When Zr substituting for Pd (ZrPd) in PdSe2 (palladium diselenide) (No. 205) (1 of 8 replaced) is calculated with r2SCAN meta-GGA, the lattice constant a is 6.281 Å, the mean distance from the doped site to its 6 nearest neighbours is 2.697 Å and the change in volume per atom is 2.120 %.

When Sc4AuSeS2 (No. 10) is calculated with r2SCAN meta-GGA, the lattice constant a is 6.536 Å, the lattice constant b is 3.708 Å and the lattice constant c is 6.705 Å.

We ran r2SCAN meta-GGA on Al substituting for Ga (AlGa) in Au2Ga2Sn (No. 194) (1 of 12 replaced) and found that its lattice constant a is 4.278 Å, its lattice constant c is 12.82 Å, its mean distance from the doped site to its 4 nearest neighbours is 2.590 Å and its change in volume per atom is -0.243 %.

When Ru substituting for Ge (RuGe) in chalcopyrite cadmium germanium arsenide (10% Ru-doped) is calculated with HSE06 hybrid DFT, the lattice constant a is 5.966 Å, the lattice constant c is 11.33 Å, the mean distance from the doped site to its 4 nearest neighbours is 2.352 Å and the change in volume per atom is -0.505 %.

We ran r2SCAN meta-GGA on Cu3Nb2O8 (No. 2) (remark: not the ground state) and found that its lattice constant a is 5.184 Å and its lattice constant b is 5.468 Å. Measurements on Cu3Nb2O8 (P-1) find a = 5.183, b = 5.483, c = 6.012 Å (300 K, synchrotron powder XRD, on the paper's own axes).

When Te substituting for As (TeAs) (site 1 of 3) in In2Ga4As5Sb (No. 5) (1 of 10 replaced) is calculated with r2SCAN meta-GGA, the lattice constant a is 17.75 Å, the lattice constant b is 5.993 Å, the lattice constant c is 5.968 Å, the mean distance from the doped site to its 4 nearest neighbours is 2.780 Å and the change in volume per atom is 3.604 %.

We ran r2SCAN meta-GGA on Sr3Al2Hf3O12 (No. 146) and found that its lattice constant a is 9.170 Å and its lattice constant c is 10.87 Å.

When Sr3Cu2Ge3 (Cmcm) is calculated with r2SCAN meta-GGA, the lattice constant a is 4.264 Å, the lattice constant b is 11.52 Å, the lattice constant c is 16.01 Å, the density is 5.130 g/cm³, the mean distance to the nearest neighbour is 2.752 Å and the shortest distance between two atoms is 2.458 Å.

We ran r2SCAN meta-GGA on Hg substituting for Zn (HgZn) in Ca3Ni2Zn2Sb4 (No. 164) (1 of 6 replaced) and found that its lattice constant a is 4.341 Å, its lattice constant c is 16.26 Å, its mean distance from the doped site to its 7 nearest neighbours is 3.098 Å and its change in volume per atom is 1.145 %.

When Be substituting for Bi in Bi2O2Te (I4/mmm) (1 in 10) is calculated with r2SCAN meta-GGA, the lattice constant a is 3.908 Å, the lattice constant c is 13.15 Å, the mean distance from the doped site to its 4 nearest neighbours is 1.765 Å and the change in volume per atom is -1.294 %.

We ran r2SCAN meta-GGA on N substituting for P (next to 4 In) in In7AlP2As6 (Pmm2) (1 in 4) and found that its lattice constant a is 4.200 Å, its lattice constant b is 8.475 Å, its lattice constant c is 11.77 Å, its mean distance from the doped site to its 4 nearest neighbours is 2.243 Å and its change in volume per atom is -3.027 %.

When Nb5Cr4Al (No. 123) is calculated with r2SCAN meta-GGA, the lattice constant a is 3.130 Å and the lattice constant c is 15.45 Å.

We ran r2SCAN meta-GGA on S substituting for N (SN) (site 2 of 4) in ordered Sc0.25In0.75N (No. 160) (1 of 16 replaced) and found that its lattice constant a is 3.563 Å, its lattice constant c is 34.80 Å, its mean distance from the doped site to its 4 nearest neighbours is 2.466 Å and its change in volume per atom is 3.776 %.

When Hf2WCr3 (R-3m) is calculated with r2SCAN meta-GGA, the lattice constant a is 5.067 Å and the lattice constant c is 12.58 Å.

We ran r2SCAN meta-GGA on B substituting for Al (site 3 of 3) in InGa4Al3N8 (Cm) (1 in 9) and found that its lattice constant a is 11.67 Å, its lattice constant b is 3.168 Å, its lattice constant c is 11.02 Å, its mean distance from the doped site to its 4 nearest neighbours is 1.673 Å and its change in volume per atom is -2.008 %.

When ordered SnSe0.25Te0.75 (No. 13) is calculated with r2SCAN meta-GGA, the lattice constant a is 7.686 Å, the lattice constant b is 8.878 Å and the lattice constant c is 7.697 Å.

We ran r2SCAN meta-GGA on IrPd3In4 (No. 123) and found that its lattice constant a is 3.145 Å and its lattice constant c is 13.94 Å.

We ran r2SCAN meta-GGA on Ti3Zn2N (No. 213) and found that its lattice constant a is 6.811 Å.

When Ti3InS6 (No. 164) is calculated with r²SCAN+rVV10, the lattice constant a is 3.404 Å and the lattice constant c is 19.60 Å.

We ran r2SCAN meta-GGA on Ti3Fe8Al (P3m1) (remark: doubtful) and found that its lattice constant a is 4.815 Å and its lattice constant c is 7.821 Å.

We ran r2SCAN meta-GGA on Fe substituting for Pd (FePd) (site 1 of 4) in MnPd9Ag2 (No. 123) (1 of 18 replaced) and found that its lattice constant a is 3.968 Å, its lattice constant c is 11.57 Å, its mean distance from the doped site to its 12 nearest neighbours is 2.705 Å and its change in volume per atom is -0.304 %.

When Si3Ge2Sn (No. 6) is calculated with r2SCAN meta-GGA, the lattice constant a is 6.985 Å, the lattice constant b is 4.032 Å and the lattice constant c is 9.902 Å.

We ran r2SCAN meta-GGA on P substituting for Te (PTe) in Hf6NiTe2 (No. 157) (1 of 6 replaced) and found that its lattice constant a is 7.559 Å, its lattice constant c is 3.636 Å, its mean distance from the doped site to its 9 nearest neighbours is 2.829 Å and its change in volume per atom is -2.002 %.

When As substituting for In in delafossite AgInO2 (R-3m) (1 in 7) is calculated with r2SCAN meta-GGA, the lattice constant a is 3.274 Å, the lattice constant c is 18.99 Å, the mean distance from the doped site to its 6 nearest neighbours is 2.122 Å and the change in volume per atom is -0.390 %.

When Rb2AsH (No. 63) is calculated with r2SCAN meta-GGA, the lattice constant a is 8.512 Å, the lattice constant b is 7.988 Å and the lattice constant c is 8.509 Å.

We ran r2SCAN meta-GGA on Heusler TiNi2Ga and found that its lattice constant a is 5.834 Å, its density is 7.860 g/cm³, its mean distance to the nearest neighbour is 2.526 Å and its shortest distance between two atoms is 2.526 Å. Measurements on it find a = 5.88 Å (diffraction).

We ran r2SCAN meta-GGA on Pb substituting for Si (PbSi) (site 4 of 6) in Sn2Ge2Si3 (No. 8) (1 of 18 replaced) and found that its lattice constant a is 7.186 Å, its lattice constant b is 4.150 Å, its lattice constant c is 23.86 Å, its mean distance from the doped site to its 4 nearest neighbours is 2.693 Å and its change in volume per atom is 1.757 %.

When rock salt plutonium monoantimonide is calculated with DFT (PBEsol), the lattice constant a is 6.156 Å, the density is 10.41 g/cm³, the mean distance to the nearest neighbour is 3.078 Å and the mean distance from Sb to its 6 nearest neighbours is 3.078 Å. In the lab, it shows a = 6.241 Å (fcc) and a density of 9.86 g/cm³ (fcc).

We ran r2SCAN meta-GGA on F substituting for O in PtCoO2 (R-3m) (1 in 14) and found that its lattice constant a is 2.834 Å, its lattice constant c is 17.88 Å, its mean distance from the doped site to its 4 nearest neighbours is 2.010 Å and its change in volume per atom is 1.332 %.

We ran r2SCAN meta-GGA on TiAu2Zn2 (No. 63) and found that its lattice constant a is 4.222 Å, its lattice constant b is 17.39 Å and its lattice constant c is 4.317 Å.

We ran DFT (PBEsol) on Fe3Ni4Ga (No. 69) and found that its lattice constant a is 5.001 Å, its lattice constant b is 5.002 Å, its lattice constant c is 14.07 Å, its density is 8.909 g/cm³, its mean distance to the nearest neighbour is 2.471 Å and its mean distance from Ga to its 12 nearest neighbours is 2.505 Å.

When ordered MoAs0.5P0.5 (No. 187) is calculated with r2SCAN meta-GGA, the lattice constant a is 3.283 Å and the lattice constant c is 6.534 Å.